Simulation summary

At the DFT-PBEsol level, Ni3Zn3GaSb (Amm2) (-1.2% biaxial strain in the (001) plane) shows a longest Ga–X distance (X = first-shell neighbor) of 2.959 angstrom and a strain perpendicular to the (001) plane of 1.862 %.
At the SevenNet-0 (machine-learned potential) level, TiNbGeSi3 (C2) (remark: without LO-TO splitting) shows a maximum zone-center phonon frequency (no LO-TO splitting) of 308 1/cm.
According to MACE-MPA-0 (machine-learned potential), PbSi₂ (I-4m2) (on the lattice of SnSi2) (remark: without LO-TO splitting) has a maximum zone-center phonon frequency (no LO-TO splitting) of 436 1/cm.
At the PBE+D3 level, MgZnO2 (P3m1) (-1% biaxial strain in the (10-10) plane) shows a calculated lowest direct band-gap energy E_dir of 1.866 eV. In experiments on MgZnO2 (alloy, P63mc), the band gap is 4.5 eV (film).